Calculated properties

With GW (G0W0@LDA), we obtain for rutile germanium dioxide (pressure: 5 GPa) a calculated minimum direct band gap of 3.991 eV. In the lab, GeO2 (rutile, P42/mnm) at ambient pressure shows a band gap of 4.68 eV (10 K, optical absorption).